Simulation summary

| formula | space group | case | functional | result | experimental value |
|---|---|---|---|---|---|
| wolframite-type nickel tungstate | - | no spin | DFT-r2SCAN | lattice constant a 4.518 Å; length of lattice vector b 5.591 Å; lattice constant c 4.891 Å; crystal density 8.240 g cm⁻³; average nearest-neighbor distance ⟨dNN⟩ 1.885 Å | NiWO4 (monoclinic wolframite, P2/c): a = 4.599, b = 5.664 Å (300 K, powder XRD, on the paper's own axes) |
| ordered In0.5Ga0.5N | P3m1, No. 156 | -1.5% uniaxial strain along [11-20] | DFT-PBEsol | lattice constant a 3.355 Å; lattice constant c 5.516 Å; crystal density 6.633 g cm⁻³; average nearest-neighbor distance ⟨dNN⟩ 1.988 Å; shortest In–X distance (X in the first shell) 2.098 Å; maximum first-shell In–neighbour separation r_max 2.169 Å | - |